{"formula": "tetragonal BaFe2As2", "sg": "I4/mmm", "case": "+2% uniaxial strain along [110]", "experiment": "unstrained BaFe2As2 (I4/mmm): volume = 20.43 Å³/atom (293 K, diffraction)", "xc": "PET-OMat-S (machine-learned potential)", "average volume per atom [Å³/atom]": 20.3}
{"formula": "tetragonal calcium diazenide (CaN2)", "sg": "I4/mmm, no. 139", "xc": "PET-OMAD-S (machine-learned potential)", "average volume per atom [Å³/atom]": 12.4}